| formula | symmetry | case | method | remark | result | lab value |
|---|---|---|---|---|---|---|
| tetragonal CoMn2Zn | P4mm, #99 | -0.75% (100) biaxial strain | PET-OMat-S (machine-learned potential) | - | average volume per atom 11.8 Å^3/atom | - |
| BaCuGe2 | R-3m | on the lattice of BaPdGe2 | WC | - | avg. Fermi velocity vF 5.718 10⁵ m/s | - |
| hexagonal CTi | P-6m2, #187 | - | GW (G0W0@PBEsol) | doubtful | avg. Fermi velocity vF 2.796 10⁵ m/s | - |
| orthorhombic Al7GaN8 | Cmmm, #65 | -1% (001) biaxial strain | r2SCAN | - | unit cell dimension a 5.685 Å; lattice parameter b 16.08 Å; unit cell dimension c 2.879 Å; density 4.678 g/cm^3; average nearest-neighbor distance ⟨dNN⟩ 1.994 Å; shortest Al–X distance (X in the first shell) 1.980 Å | - |
| orthorhombic Pd2VW | Cmmm, #65 | - | optB86b-vdW | - | electronic DOS in a window of about ±0.2 eV centered on the Fermi energy 0.911 states/eV per atom; avg. Fermi velocity vF 3.529 10⁵ m/s | - |
| trigonal HfN3TiV | P3m1, #156 | +0.8% (0001) biaxial strain | PBEsol+DMFT | - | largest lasting magnetic moment of any d shell in the paramagnetic regime 1.647 μB; maximum equal-time d-shell moment 2.280 μB | - |
| ε-Mn4N | - | +1% uniaxial deformation along [001] | PET-OMat-S (machine-learned potential) | without LO-TO splitting | maximum zone-center phonon frequency (no LO-TO splitting) 621 1/cm | - |
| tetragonal MgO | P4_2/mnm, #136 | - | SOGGA | - | static relative permittivity 5.7 | MgO (Fm-3m): static permittivity = 9.64 (295 K, from oscillator fit to reflectance, infrared reflectance) |
| Hf3PtSe8 | P-3m1 | - | HSE06+D3(BJ) | - | average volume per atom 22.7 Å^3/atom | - |
| rhombohedral AsBeCs2PRb2 | R3m, #160 | +2.25% (0001) biaxial strain | r2SCAN+D3(BJ)-ATM | - | average volume per atom 40.5 Å^3/atom | - |
| trigonal CuPd2Sn2 | P-3m1, #164 | - | PBEsol | - | frequency of the lowest Γ-point optical mode (negative values denote imaginary frequencies) 80.35 1/cm | - |
| tetragonal Cl6PoRb2 | I4/m, #87 | - | r2SCAN | - | frequency of the lowest Γ-point optical mode (negative values denote imaginary frequencies) 26.94 1/cm | - |
| monoclinic Au2Si3Sr2Zn3 | C2, #5 | - | LDA | - | average volume per atom 19.0 Å^3/atom | - |
| monoclinic AsBiSb2Sn2Zn2 | C2, #5 | - | PBEsol | - | electronic DOS in a window of about ±0.2 eV centered on the Fermi energy 0.039 states/eV per atom | - |
| monoclinic Ag2Ga2GeO6 | C2/m, #12 | - | r2SCAN | - | frequency of the lowest Γ-point optical mode (negative values denote imaginary frequencies) 64.70 1/cm | - |
| cubic AsNbOs | F-43m, #216 | - | PBEsol | - | Poisson's ratio νH in the Hill approximation 0.344; longitudinal sound speed in the polycrystalline material 5.248 km s⁻¹; polycrystalline shear wave velocity 2.556 km s⁻¹; θD from the mean sound velocity 328.6 K | - |
| tetragonal Al2Ga2In3Sb7 | I-4m2, #119 | - | HSE06 | - | calculated Eg^dir 0.778 eV | - |
| rhombohedral AuLaO2 | R-3m, #166 | - | WC | - | frequency of the lowest Γ-point optical mode (negative values denote imaginary frequencies) 82.59 1/cm | - |
| trigonal MgS4Se4Zn7 | P3m1, #156 | - | r2SCAN | - | density 4.468 g/cm^3; average nearest-neighbor distance ⟨dNN⟩ 2.383 Å; unit cell dimension a 3.926 Å; unit cell dimension c 25.78 Å; mean bond length between the Mg site and its 4 nearest neighbours 2.480 Å | - |
| monoclinic HfN3NaZr | C2/m, #12 | - | r2SCAN | - | direction-averaged optical dielectric constant 7.041; directionally averaged long-wavelength refractive index 2.653 | - |
| rhombohedral AlHKSb | R3m, #160 | - | WC | - | θD from the mean sound velocity 257.1 K | - |
| hexagonal BSb2Ti6 | P-62m, #189 | - | r2SCAN+rVV10 | - | E_f -0.63 eV/atom | - |
| monoclinic CSi | C2/m, #12 | -3.6% uniaxial deformation along [100] | HSE06 | - | average volume per atom 10.4 Å^3/atom | unstrained CSi (24-layer polytype, R3m): volume = 10.37 Å³/atom (diffraction) |
| chalcopyrite CuInS2 | - | -1.5% (001) biaxial strain | PET-MAD-S 1.6 (machine-learned potential) | - | average volume per atom 21.0 Å^3/atom | unstrained CuInS2 (I-42d): volume = 21.22 Å³/atom (diffraction) |